We ran revPBE on BaSb₂O₆ (space group #162) and found that its cell volume per atom is 17 Å³/atom. In experiments on it, the volume is 15.59 Å³/atom (294 K, diffraction).

When a neutral Ta vacancy in rock-salt TaC (space group Fm-3m) (32-atom cell, Ta-rich) is calculated with DFT-PBEsol (remark: doubtful), the formation enthalpy is 4.3 eV.

We ran DFT-PBE on the (101) Co₂B surface (space group #140) (t_film = 6.5 Å) and found that its vacuum work function is 4.7 eV.

When a thin (101)-oriented layer of MnGa (≈9-Å-thick layer, film plane {111} in the underlying cubic frame) is calculated with DFT-PBEsol, the vacuum work function is 4.6 eV.

We ran DFT-PBE on the (001) surface of CoNiGeSi (space group P21/m) (11.7 Å film) (remark: doubtful: it includes the strain energy of another functional's geometry) and found that its E_surf is 1.7 J m⁻².

We ran DFT (LDA) on the (001) alpha-MoGe₂ surface (t_film = 12.8 Å) (remark: doubtful: it includes the strain energy of another functional's geometry) and found that its E_surf is 2.6 J m⁻².

We ran DFT-PBEsol on the (010) HfZrTiN₃ surface (space group #44) (t_film = 8.9 Å) and found that its E_surf is 1.6 J m⁻².

We ran optB88-vdW on a neutral N interstitial in Sc2In2GaN5 (space group R3m) (30-atom cell) and found that its total magnetization of the cell is 1 Bohr magnetons and its maximum local spin moment is 0.202 Bohr magnetons.

We ran DFT-PBEsol on Hf₄CN₃ (space group #166) and found that its mean density of states in a window of roughly ±0.4 eV centred on EF is 0.236 states/eV per atom.

We ran PBE+D3(BJ) on a nanosheet of GaS (space group #187) (2L) and found that its orientationally averaged effective hole mass (harmonic average) is 4.316 m₀.

We ran PBE+rVV10L on a Li substitutional on Rh in IrRhAl₄ (space group #139) (1/4 substitution) and found that its mean density of states in a window of roughly ±0.4 eV centred on EF is 0.392 states/eV per atom.

We ran rVV10 on the (0001) Ir₃Pt surface (space group #194) (t_film = 4.5 Å) (remark: doubtful: it includes the strain energy of another functional's geometry) and found that its E_surf is 1.8 J m⁻².

We ran DFT-PBEsol on the (100) ZrGeO₄ surface (space group #119) (t_film = 3.8 Å) and found that its CBM depth below vacuum is 4.5 eV.

We ran DFT-PBEsol on the (100) surface of TiCrO4 (space group Pmn21) (5.8 Å film) and found that its CBM depth below vacuum is 5.3 eV.

We ran PBE+D4 on Mg4Zn3CdTe8 (space group R3m) and found that its formation energy is -0.7 eV per atom.

We ran r2SCAN+rVV10 on L21 Ni₂MnSn and found that its magnetic moment is 1.1 μB/atom. As measured, Ni2MnSn (Fm-3m) has a saturation moment per atom of 1.05 μB (L21, spontaneous magnetisation at 4.2 or 5 K).

When the (100) O'3-NaNiO₂ surface (space group #12) (t_film = 10.1 Å) is calculated with DFT-HSE06, the calculated VBM–CBM gap is 1.8 eV.

We ran DFT-r2SCAN on a Sn substitutional on In (site 2 of 3) in In₆As₅N (space group #157) (1/18 substitution) and found that its lattice parameter a is 7.252 Å, its c is 6.841 Å, its average distance from the dopant atom to the nearest neighboring atom is 2.167 Å and its change in cell volume per atom is 0.409 %.

We ran DFT-PBEsol on the (100) Ga₄AlAs₅ surface (space group #44) (t_film = 8.1 Å) (remark: doubtful: the k-points may have missed a band edge, or a crossing of bands) and found that its calculated VBM–CBM gap is 1.0 eV. When Al0.2Ga0.8As (alloy, F-43m) is measured, the band gap is 1.76 eV (film, low temperature, -400 mV bias, photocurrent onset).

We ran DFT-PBEsol on InGa₂Al₂P₅ (space group #44) and found that its formation energy is -0.4 eV per atom.

We ran rev-vdW-DF2 on a nanosheet of GeSb₂Se₄ (space group #160) (thickness 1 layer) (remark: doubtful) and found that its ionization energy is 5.0 eV.

We ran DFT (LDA) on a neutral Li interstitial in TaWMo2Se8 (space group P3m1) (36-atom cell) and found that its mean density of states in a window of roughly ±0.4 eV centred on EF is 0.320 states/eV per atom.

When a sheet of WMoSe4 (space group C2/m) (1 layer) is calculated with DFT (LDA), the CBM depth below vacuum is 4.0 eV.

When PbSnSSe (space group #160) is calculated with DFT (LDA), the Voigt–Reuss–Hill shear modulus is 36.24 GPa, the polycrystalline Young's modulus (Hill) is 90.89 GPa, the C11 is 107.6 GPa, the C12 is 30.78 GPa, the C13 is 46.89 GPa and the C33 is 90.23 GPa.

We ran MACE-MPA-0 (machine-learned potential) on a P substitutional on S (next to 3 Ta) in TaWS₂Se₂ (space group #156) (1/8 substitution) (remark: doubtful: it includes the strain energy of another functional's geometry) and found that its substitution energy is 1.6 eV.

We ran DFT-PBEsol on NiRh₂Te₄ (space group #8) and found that its cell volume per atom is 21 Å³/atom.

When C substituting for N (site 8 of 8) in Si5GeN8 (space group Cc) (1 in 16) is calculated with HSE06@PBE, the calculated largest Eg near the Fermi energy is 2.879 eV, the calculated energy separation between the highest filled and lowest empty states is 2.082 eV, the total magnetization of the cell is 1 Bohr magnetons and the maximum local spin moment is 0.231 Bohr magnetons.

We ran DFT-PBE on a neutral vacant N site (site 4 of 6) in GaAl₂N₃ (space group #156) (48-atom supercell) and found that its average outward breathing displacement of the defect's nearest neighbours is -0.026 Å and its maximum atomic displacement in the host lattice is 0.074 Å.

We ran PET-OMAD-S (machine-learned potential) on AgCu2Al3 (space group P2/m) and found that its frequency of the lowest Γ-point optical mode (negative values denote imaginary frequencies) is 92.40 cm⁻¹.

When a neutral vacant Ge site in SnGeSe₄ (space group #82) (referenced to the elemental phases, 30 atoms per supercell, biaxial ε∥ = +0.8% in (001)) is calculated with PBEsol+D3, the formation enthalpy is 2.3 eV.

We ran DFT-PBE on the (0001) corundum-type In₂O₃ surface (space group #167) (t_film = 4.9 Å) and found that its mean nearest-neighbour (NN) spacing is 2.045 Å, its z_max − z_min of the slab's atomic positions is 3.179 Å and its closest atom–atom distance is 2.011 Å.

We ran DFT-r2SCAN on a nanosheet of tetradymite Bi₂Te₂S (2L) and found that its conduction-band effective mass is 0.10 m₀.